Computed values

| Crystal | Space group | System | Theory | Result | measured |
|---|---|---|---|---|---|
| rutile magnesium difluoride | - | - | DFT (PBEsol) | lowest optical phonon frequency at Γ (imaginary shown as negative) 84.11 cm-1; lattice thermal conductivity (κxx + κyy + κzz)/3 at 300 K 19.63 W/mK; κ_lat ⊥ c at 300 K 16.27 W/mK; lattice thermal conductivity in the c direction at 300 K 26.34 W/mK; isotopically pure lattice thermal conductivity κ_pure at 300 K, averaged over x, y and z 19.91 W/mK | thermal conductivity = 14.6 W/(m K) (polycrystal, Irtran 1), thermal conductivity = 21 W/(m K) (single crystal, in the basal plane), thermal conductivity = 21 W/(m K) (rutile, single crystal, along c, 300 K) |
| CdMgSe2 | #156 | - | LDA+SOC | reciprocal of the direction-averaged inverse hole effective mass 0.297 m0 | - |
| AgLi2Ge | #216 | - | DFT (PBEsol) | near-Fermi-level density of states (DOS, window half-width ≈ 0.2 eV) 0.266 states/eV per atom; ⟨vF⟩ 9.496 10⁵ m/s; Hill-averaged shear modulus GH 32.98 GPa; Young's modulus (Voigt–Reuss–Hill average) 83.72 GPa; stiffness matrix element C11 77.45 GPa; stiffness matrix element C12 51.99 GPa | - |
| Ta2NbCN2 | #187 | - | DFT (PBEsol) | near-Fermi-level density of states (DOS, window half-width ≈ 0.2 eV) 0.395 states/eV per atom; Hill-averaged shear modulus GH 217.8 GPa; Young's modulus (Voigt–Reuss–Hill average) 536.6 GPa; stiffness matrix element C11 606.9 GPa; stiffness matrix element C12 208.2 GPa; stiffness matrix element C13 137.3 GPa | - |
| cubic strontium difluoride | - | biaxially strained by -1.5% in the (110) plane | vdW-DF-cx | cell volume per atom 15.8 Å^3/atom | unstrained SrF2 (Fm-3m): volume = 15.54 Å³/atom (diffraction) |
| Nb | Im-3m | at 20 GPa | DFT (PBEsol) | near-Fermi-level density of states (DOS, window half-width ≈ 0.2 eV) 1.325 states/eV per atom; ⟨vF⟩ 6.259 10⁵ m/s; direction-averaged ωp 10.30 eV; product of resistivity and electron mean free path, averaged over directions 3.550 10⁻¹⁶ Ω m² | Nb (Im-3m) at ambient pressure: plasma energy = 7.21 eV (from infrared Drude fit, optical), product of resistivity and mean free path = 3.7 10⁻¹⁶ Ω m² (the empirical constant of Goodman and Kuhn) |
| TaWMo2 | Fm-3m | - | DFT (PBEsol) | Debye temperature (elastic) 386.9 K | - |
| Nb3Rh | Pm-3n | - | DFT (PBE) | near-Fermi-level density of states (DOS, window half-width ≈ 0.2 eV) 0.771 states/eV per atom | - |
| NbTiC2 | #123 | SL with (m, n) = (1, 1) | DFT (PBEsol) | phonon-limited basal-plane resistivity at 300 K 16.52 micro-ohm cm; c-axis ρe-ph at 300 K 15.01 micro-ohm cm; electron-phonon coupling constant λ 0.521; conduction-electron mean free path at 300 K 6.365 nm | - |
| TiHfC | #160 | - | DFT-LDA | cell volume per atom 14.0 Å^3/atom | - |
| NaNCO | #160 | biaxially strained by -0.75% in the (0001) plane | r2SCAN meta-GGA | reciprocal of the direction-averaged inverse hole effective mass 2.298 m0; E(ε) − E(0) 0.359 meV/atom; average in-plane stress (tensile positive) -0.351 GPa | - |
| rock-salt HfC | Fm-3m | - | DFT (PBEsol) | near-Fermi-level density of states (DOS, window half-width ≈ 0.2 eV) 0.145 states/eV per atom; direction-averaged ωp 3.548 eV; product of resistivity and electron mean free path, averaged over directions 27.05 10⁻¹⁶ Ω m² | - |
| CsCl-type AuLu | - | biaxially strained by +3% in the (001) plane | DFT (PBEsol) | phonon-limited basal-plane resistivity at 300 K 20.13 micro-ohm cm; c-axis ρe-ph at 300 K 21.55 micro-ohm cm; electron-phonon coupling constant λ 0.494; conduction-electron mean free path at 300 K 5.858 nm | - |
| L12 Cu3Pd | #221 | - | PBE+SOC | near-Fermi-level density of states (DOS, window half-width ≈ 0.2 eV) 0.369 states/eV per atom | - |
| calcite calcium carbonate | - | pressure: 20 GPa | r²SCAN+rVV10 | cell volume per atom 10.2 Å^3/atom | CaCO3 (R-3c) at ambient pressure: volume = 12.22 Å³/atom (diffraction) |
| Ga2Y | #191 | biaxially strained by +1.2% in the (0001) plane | PET-OMAD-S (machine-learned potential) | E(ε) − E(0) 3.230 meV/atom; average in-plane stress (tensile positive) 2.012 GPa | - |